DFT results

rev-vdW-DF2 run on Ge4SSe3 in Pm, -3% biaxial strain in the (001) plane, other dimensions held finished: energy relative to the unstrained cell = 14.94 meV/atom, mean in-plane stress, positive in tension = -3.676 GPa
MACE-MPA-0 (machine-learned potential) run on In2TaVO8 in Amm2, -1.2% uniaxial strain along [010] finished: energy relative to the unstrained cell = 0.780 meV/atom, uniaxial stress, positive in tension = -1.371 GPa
Tersoff (force field) run on GeSi2 in P-3m1, +2.4% uniaxial strain along [1-100], other dimensions held (remark: without LO-TO splitting) finished: top optical phonon = 507 cm⁻¹
DFT-PBEsol run on CsCl-type ZnY finished: volume = 21.8 Å³ per atom [observed: volume 22.90 Å³/atom (diffraction)]
GFN1-xTB (tight binding) run on tungstenite (tungsten disulfide) in P6_3/mmc, no. 194 (remark: doubtful: it relaxed to a cell whose proportions differ from the given one's by over 8%) finished: elastic constant C33 = 81.89 GPa, elastic constant C44 = 12.42 GPa, Poisson's ratio (Hill average) = 0.256
PET-OMat-S (machine-learned potential) run on InBN2 in P3m1, no. 156 (remark: without LO-TO splitting) finished: top optical phonon = 1127 cm⁻¹
DFT-PBEsol run on Ga3As2N in Cc, no. 9, on the lattice of Ga3P2N finished: mean electron mass = 0.08 electron masses
PBE0@PBE run on RbLaAsCl in R3m, no. 160 finished: theoretical smallest direct gap = 3.344 eV
PET-OMAD-S (machine-learned potential) run on Cd2GeSiN4 in P21 finished: lowest optical phonon at the zone centre (negative if imaginary) = 88.81 cm⁻¹
DFT (LDA) run on NaCl-type hafnium monoxide (remark: without LO-TO splitting) finished: top optical phonon = 389 cm⁻¹
DFT-r2SCAN run on Li12Au4SO11 in Amm2, no. 38 (remark: doubtful: it includes the strain energy of another functional's geometry) finished: energy of formation = -1.44 eV per atom
MACE-MPA-0 (machine-learned potential) run on zinc-blende GaN in F-43m, +0.8% biaxial strain in the (001) plane finished: volume = 11.8 Å³ per atom [observed: unstrained GaN (P63mc): volume 11.52 Å³/atom (diffraction)]